First-principles data

tetragonal GaAuMg2Se4 (I-42m, tetragonal) by HLE17 → computed band gap 1.65 eV
MAX-phase GaV2C, under uniaxial strain of +1% in the [1-100] direction, other dimensions fixed by HSE → computed band gap 0.00 eV
monoclinic Ag2MgSiS2TeSe (Cc, monoclinic) by WC → computed band gap 0.44 eV
tetragonal ordered TiVSi0.5Ge0.5 (I4mm, tetragonal), lattice parameters set to Hf2V2SiGe values by r²SCAN → computed band gap 0.00 eV
rhombohedral AlZn2La4 (R-3m, rhombohedral) by HSE → computed band gap 0.00 eV
Y4GaAlN6 (C2/m) by GW (G₀W₀@r2SCAN) → computed band gap 1.69 eV
monoclinic ordered GeS1.5Se0.5 (Cm, monoclinic) by GW (G₀W₀@HSE06) → computed band gap 3.74 eV
monoclinic PbSn2Te3 (C2/c, monoclinic) by BEEF-vdW → computed band gap 0.39 eV
rhombohedral ZnCu2IrSc4 (R-3m, rhombohedral) by DFT-LDA → computed band gap 0.00 eV
trigonal Sn3TaS2Se6 (P3m1, trigonal) by HSE06+D3(BJ) → computed band gap 0.00 eV
tetragonal AlCo4Ti5 (P4/mmm, tetragonal), (110) in-plane biaxial strain of -3% by mBEEF → computed band gap 0.00 eV
Pt3Ag7 (C2/m), +1.5% biaxial strain in the (001) plane, other dimensions held by HSE → computed band gap 0.00 eV
orthorhombic K4Au2PBi (Amm2, orthorhombic), under uniaxial strain of +2% in the [100] direction, other dimensions fixed by GGA-PBEsol → computed band gap 0.92 eV
β-CuCNS (P63mc, hexagonal), under uniaxial strain of -2.4% in the [1-100] direction, other dimensions fixed by r2SCAN0 → computed band gap 3.79 eV; vs observed: unstrained CuCNS (P63mc): band gap = 3.6 eV
rhombohedral ordered Mg0.2Hg0.8S0.4Se0.6 (R3m, rhombohedral), (0001) in-plane biaxial strain of -0.75% by HSE → computed band gap 0.35 eV
TiSnPtSe6 (Cm), on the lattice of TiSnPtS6 by HSE → computed band gap 0.84 eV
ScSbSe3, 2D form, under an in-plane biaxial strain of +1.6% by HSE → computed band gap 1.55 eV
trigonal InNi2CoSb (P3m1, trigonal) by mBEEF → computed band gap 0.00 eV
Pb3Sn3S4Se2 (P3m1) by HSE (remark: doubtful: the cells may differ in a second way, such as a distortion that only some of them made, so their differences needn't come from the stated change) → computed band gap 0.40 eV
In5P2Bi2Sb (C2) by GGA-PBEsol → computed band gap 0.00 eV
LiAgAl2Sn2Se8 (Imm2), +1.5% uniaxial strain along [001], other dimensions held by GGA-PBEsol → computed band gap 0.15 eV
Cs4KCuO2Te (P4/mmm), on the lattice of Cs4KCuO2Se by evGW0@r2SCAN → computed band gap 2.02 eV
orthorhombic Al3Ni3Ru2Si2 (Amm2, orthorhombic), (001)-plane biaxial strain: +3%, cell clamped out of plane by HSE → computed band gap 0.00 eV
TlI-type tin monosulfide, (010) in-plane biaxial strain of +1% by HSE → computed band gap 0.94 eV; vs observed: unstrained SnS (orthorhombic, Pnma): band gap = 1.08 eV
tetragonal Li4OBr2 (I4/mmm, tetragonal), (110)-plane biaxial strain: +2%, cell clamped out of plane by HSE → computed band gap 5.84 eV
orthorhombic Ag2BeGeSe4 (Ama2, orthorhombic) by MS-PBEl → computed band gap 0.00 eV
hexagonal lutetium fluoride (P63/m, hexagonal), lattice parameters set to NpF3 values by HSE → computed band gap 8.97 eV
tetragonal RhTi2 (I4/mmm, tetragonal) by PBEsol+DMFT → computed band gap 0.00 eV; vs observed: RhTi2 (phase not stated): band gap = 0 eV (a metal, no gap)
cubic CoWSi (F-43m, cubic) by r²SCAN → computed band gap 0.00 eV
tetragonal Zr3GeO8 (I-42m, tetragonal), at 1.5 GPa by HSE12 → computed band gap 6.28 eV
Mo2N (I41/amd), +2.4% shear strain between [110] and [001] by vdW-DF → computed band gap 0.00 eV; vs observed: unstrained Mo2N (phase not stated): band gap = 0 eV (a metal, no gap)
GeC (P3m1), at 20 GPa by HSE06@PBE → computed band gap 2.73 eV